Formula  Functional  Computed band gap [eV]  expt.
chalcopyrite copper gallium diselenide  OFR2  0.32  band gap 1.7 eV (chalcopyrite)
bcc chromium  r2SCAN0  0.48  band gap 0 eV (a metal, no gap)
galena (lead sulfide)  HSE06  0.85  band gap 0.41 eV (powder, diffuse reflectance)
alpha-cadmium sulfate  BEEF-vdW  3.15  -